DFT results

formula, symmetry, system, method, remark, top optical phonon [cm⁻¹], lab value
trigonal NbTi2RuN4, "P3m1, trigonal", -, PBEsol, without LO-TO splitting, 601, -
B3 beryllium telluride, -, -0.75% uniaxial strain parallel to [110], r²SCAN, without LO-TO splitting, 462, "BeTe (F-43m): highest zone-centre phonon = 461 cm⁻¹ (film, Raman scattering)"
trigonal CdHgZnSe3, "P3m1, trigonal", -, r²SCAN, without LO-TO splitting, 216, -
hexagonal cadmium telluride, -, ε_biax = +0.75% in the (11-20) plane, PBEsol, without LO-TO splitting, 143, unstrained CdTe (F-43m): highest zone-centre phonon = 141 cm⁻¹ (Raman scattering)
trigonal barium metatantalate (BaTa2O6), "P-31m, trigonal", -, LDA, without LO-TO splitting, 776, -
Cd2HgO3, R-3m, -, PBEsol, without LO-TO splitting, 646, -
rhombohedral Hg7S2Se2Te3, "R3m, rhombohedral", -, Stillinger-Weber (force field), without LO-TO splitting, 327, -
rhombohedral CaSc2ZrO6, "R3, rhombohedral", -, PBEsol, without LO-TO splitting, 651, -
tetragonal LiAgSc2Te4, "I-4, tetragonal", -, r²SCAN, without LO-TO splitting, 278, -
orthorhombic ordered TiPtGe0.75Si0.25, "Pmm2, orthorhombic", -, PET-OMat-S (machine-learned potential), without LO-TO splitting, 327, -
tetragonal Ag2PbSiTe4, "I-42m, tetragonal", -, MACE-MPA-0 (machine-learned potential), without LO-TO splitting, 289, -
trigonal ordered Ba0.5Ca0.5AgAs, "P-3m1, trigonal", "+2% equibiaxial strain in (11-20), other strain components zero", r²SCAN, without LO-TO splitting, 188, -
rhombohedral Cs3Rb2CuSb2, "R-3m, rhombohedral", shear strain of +4.5% between the [0001] and [11-20] directions, PBEsol, without LO-TO splitting, 235, -
cubic RbCdIrH6, "F-43m, cubic", -, N12, without LO-TO splitting, 2051, -
trigonal Be6S5O, "P31m, trigonal", ε_biax = +0.8% in the (0001) plane, r²SCAN, without LO-TO splitting, 665, -
rhombohedral BeZn4S5, "R3m, rhombohedral", -, PET-OMAD-S (machine-learned potential), without LO-TO splitting, 598, -
rhombohedral ordered Mg2NCl0.5I0.5, "R-3m, rhombohedral", -, PET-OMat-S (machine-learned potential), without LO-TO splitting, 482, -
orthorhombic Ga5AlP4Sb2, "Pmm2, orthorhombic", ε_biax = +1.5% in the (001) plane, PBEsol, without LO-TO splitting, 399, -
cubic NiZnTe, "F-43m, cubic", -, PBEsol, without LO-TO splitting, 172, -
rhombohedral ordered Ge0.6Si0.4, "R-3m, rhombohedral", ε_biax = +1.5% in the (0001) plane, PBEsol, without LO-TO splitting, 456, -
hexagonal WC, P-6m2, "+2.4% uniaxial strain along [0001], other dimensions held", r²SCAN, without LO-TO splitting, 590, -
tetragonal AuPd4, "I4/mmm, tetragonal", -, EAM (force field), without LO-TO splitting, 178, -
tetragonal TiNbWAl, "P4mm, tetragonal", pressure: 7.5 GPa, PET-MAD-S 1.6 (machine-learned potential), without LO-TO splitting, 328, -
tetragonal Pd5In2Cu, "I4/mmm, tetragonal", -, PBEsol, without LO-TO splitting, 222, -